DFT results

intermetallic Y₄InZn in P4/mmm; r²SCAN; density: 5.333 g/cm³; mean distance to the nearest neighbour: 3.173 Å; lattice constant a: 3.579 Å; lattice constant c: 13.03 Å; mean distance from the In site to its 8 nearest neighbours: 3.272 Å
MgCd₃S₂Se₂ in R3m; HSE06; theoretical smallest direct gap: 1.296 eV; hole mass (harmonic mean over directions): 0.527 m_e
AlBAs₂ in P4̄m2, (001) plane strained biaxially by +1.5%; PET-MAD-S 1.6 (machine-learned potential) (remark: without LO-TO splitting); top optical phonon: 633 cm⁻¹
SiSSe in C2/m; r²SCAN+rVV10; volume: 26.2 Å³ per atom
intermetallic TaPtCu₄ in F4̄3m; r²SCAN; electron-phonon coupling constant λ: 0.615; electrons' mean free path at 300 K: 2.596 nm
CsVN₂ (cesium vanadium nitride) in Fd3̄m; PBEsol; lowest optical phonon at the zone centre (negative if imaginary): 81.45 cm⁻¹
HfTiPtS₆ (hafnium titanium platinum sulfide) in P3m1; r²SCAN+rVV10; mean electron mass: 0.95 electron masses
half-Heusler TaFeSb, (111) plane strained biaxially by +1.6%; r²SCAN; energy relative to the unstrained cell: 8.301 meV/atom; mean in-plane stress, positive in tension: 4.787 GPa
GaAl₃P₃Sb in R3m; r²SCAN; volume: 22.5 Å³ per atom
YbHgSn in P63mc; r²SCAN-L; volume: 25.8 Å³ per atom
intermetallic Mg₂CdNd in Fm3̄m; r²SCAN; density of states within about 0.4 eV of the Fermi level: 1.335 states/eV per atom; spin polarisation near the Fermi level: 73.99 %; largest spin moment on one atom: 3.538 μB; energy of mixing from Mg3Nd and Cd3Nd in the Fm-3m structure: 8.992 meV/atom
BaSr₂Cu₃O₆ (barium strontium copper oxide) in C2/m; PBEsol; energy of formation: -1.73 eV per atom
palmierite-type Sr₃V₂O₈, (101̄0) plane strained biaxially by -3%; r²SCAN; theoretical smallest direct gap: 4.247 eV [expt.: unstrained Sr3V2O8 (R-3m): band gap 3.45 eV (powder, 295 K, UV-visible diffuse reflectance)]
intermetallic W₂IrNi in P4/mmm; r²SCAN; resistivity times mean free path, ρλ (in the basal plane): 8.852 10⁻¹⁶ Ω m²; resistivity times mean free path, ρλ (along c): 14.18 10⁻¹⁶ Ω m²
CaBeAsH in P3m1; PBEsol; mean electron mass: 0.63 electron masses
LaWN₃ (lanthanum tungsten nitride) in Pmc2₁, in the YWN₃ lattice; HSE06; theoretical band gap: 2.24 eV [expt.: unstrained LaWN3 (R3c): band gap 1.2 eV (powder)]
intermetallic Ni₂Ir in P6̄m2; PBEsol; net moment: 0.27 μB per atom
CaHe₂HfF₆ in Fm3̄m; DD-RSH-CAM; theoretical smallest direct gap: 15.43 eV
α-CuGaO₂; PBEsol (remark: doubtful); lattice thermal conductivity along the c axis at 300 K: 43.90 W/(m K)
Rb₂NaAlCl₆ (rubidium sodium aluminum chloride) in Fm3̄m; revTPSS; median energy of the optical transitions: 10.21 eV
K₂MgCdAs₂ (potassium magnesium cadmium arsenide) in P4̄m2; vdW-DF-C09; energy of formation: -0.64 eV per atom
TaAu5 in C2/m, +3% biaxial strain in the (001) plane, other dimensions held; EAM (force field) (remark: doubtful: it relaxed to a cell whose proportions differ from the given one's by over 8%); energy relative to the unstrained cell: 28.34 meV/atom; mean in-plane stress, positive in tension: 7.930 GPa
Ti4CAs2N in P-3m1; r²SCAN+SOC; energy of formation: -1.25 eV per atom
Lu₂HfO₅ (lutetium hafnium oxide) in C2/c; PBEsol; shear modulus (Hill average): 66.55 GPa; Young's modulus (Hill average): 176.2 GPa; Poisson's ratio (Hill average): 0.324; longitudinal speed of sound in a polycrystal: 5.206 km/s; transverse speed of sound in a polycrystal: 2.659 km/s